First-principles data

According to r2SCAN, from the optical spectrum, cubic SrMoO3 (Pm-3m) has a plasma energy of the free electrons of 3.36 eV. At the r2SCAN, from the optical spectrum level, BaPt2SnBi (P21/m) shows a plasma energy of the free electrons of 3.68 eV. At the r2SCAN, from the optical spectrum level, LaFe2Ge2 (I4/mmm, No. 139) shows a plasma energy of the free electrons of 3.63 eV. At the r2SCAN, from the optical spectrum level, TaAu4 (I4/mmm, No. 139) shows a plasma energy of the free electrons of 6.49 eV. At the r2SCAN, from the optical spectrum level, YCuSn2 (Cmcm, No. 63) shows a plasma energy of the free electrons of 3.95 eV. According to r2SCAN, from the optical spectrum, Y3Ni4B4C3 (I4/mmm, No. 139) has a plasma energy of the free electrons of 3.22 eV. At the r2SCAN, from the optical spectrum level, MgZr3Co8 (R3m, No. 160) shows a plasma energy of the free electrons of 2.81 eV. According to r2SCAN, from the optical spectrum, Zr2Se3 (R-3, No. 148) has a plasma energy of the free electrons of 2.69 eV. At the r2SCAN, from the optical spectrum level, YZr2N3 (P-3m1, No. 164) shows a plasma energy of the free electrons of 6.17 eV. At the r2SCAN, from the optical spectrum level, Sc3Pt2In3 (Cmcm, No. 63) shows a plasma energy of the free electrons of 3.28 eV. At the r2SCAN, from the optical spectrum level, antiperovskite La3InC shows a plasma energy of the free electrons of 2.10 eV. Measurements on V3Si (Pm-3n) find a plasma energy of 3.4 eV (Drude fit to optical constants). According to r2SCAN, from the optical spectrum, trivanadium silicide (V3Si) (P42/n, No. 86) has a plasma energy of the free electrons of 1.32 eV.